Simulation summary

DFT (PBE) predicts that In2Bi (space group No. 191) has a mean Fermi velocity of 9.274 10⁵ m/s.
AM05 gives TaAsO (space group No. 14) a volume of 15.2 Å³ per atom.
DFT-LDA predicts that Pb2ZrSnO6 (space group No. 160) (+1.6% biaxial strain in (0001), no Poisson relaxation) has a hole mass (harmonic mean over directions) of 0.919 m_e and a mean in-plane stress, positive in tension of 5.417 GPa.
DFT (PBE) predicts that CsKHfF6 (space group No. 156) (+2.4% biaxial strain in (0001), no Poisson relaxation) has an energy relative to the unstrained cell of 3.529 meV/atom and a mean in-plane stress, positive in tension of 1.151 GPa.
rigid-ion Morse (force field) predicts that SnGeSi4O12 (space group No. 5) (at 4 gigapascals) has a volume of 12.6 Å³ per atom.
DFT (PBE) predicts that AgPd6AuSn4 (space group No. 164) (at 6 gigapascals) has a change in volume of -4.334 %.
PBEsol+D3 predicts that In3GaAs2Bi2 (space group P-4m2) (remark: doubtful) has a shear modulus (Hill average) of 16.57 GPa, a Young's modulus (Hill average) of 44.63 GPa, an elastic constant C11 of 63.98 GPa, an elastic constant C12 of 43.31 GPa, an elastic constant C13 of 39.06 GPa and an elastic constant C33 of 65.69 GPa.
DFT (PBEsol) gives RuCo2Ni2Si10 (space group No. 160) (under biaxial strain of +3.6% in the (0001) plane) a lattice constant a of 3.917 Å, a lattice constant c of 46.24 Å, a density of 5.004 g/cm³, a mean distance to the nearest neighbour of 2.319 Å, a shortest distance from Co to its first shell of neighbours of 2.241 Å and a longest distance from Co to its first shell of neighbours of 2.374 Å.
DFT (PBE) gives GeZrO4 (space group No. 11) a shortest distance from Zr to its first shell of neighbours of 1.932 Å and a longest distance from Zr to its first shell of neighbours of 2.227 Å.
DFT (PBEsol) gives hexagonal-diamond germanium (space group No. 194) (under biaxial strain of +1.2% in the (0001) plane) (remark: without LO-TO splitting) a top optical phonon of 286 cm⁻¹. Experimentally, unstrained Ge (4-layer polytype, P63/mmc) has a highest zone-centre phonon of 299 cm⁻¹ (powder, Raman).
MACE-MPA-0 (machine-learned potential) gives CrNiBAs (space group Pm) (at 6 GPa) a volume of 11.0 Å³ per atom.
rev-vdW-DF2 gives Ge4SSe2Te (space group No. 6) (-3% [010] uniaxial strain, lateral dimensions fixed) (remark: doubtful: the gap is so narrow that the bands may be inverted) a mean electron mass of 0.24 electron masses.
DFT (PBEsol) gives AuGaOS (space group No. 156) a volume of 16.3 Å³ per atom.
DFT (PBE) predicts that HfZrN2 (space group No. 123) has a volume of 11.9 Å³ per atom.
PBEsol+SOC predicts that Ga4PAs3 (space group No. 38) has a hole mass (harmonic mean over directions) of 0.106 m_e.
DFT (PBE) predicts that RuRh2CoAl4 (space group No. 99) (under biaxial strain of -0.75% in the (001) plane) has a density of states within about 0.2 eV of the Fermi level of 0.303 states/eV per atom, an energy relative to the unstrained cell of 1.477 meV/atom and a mean in-plane stress, positive in tension of -2.718 GPa.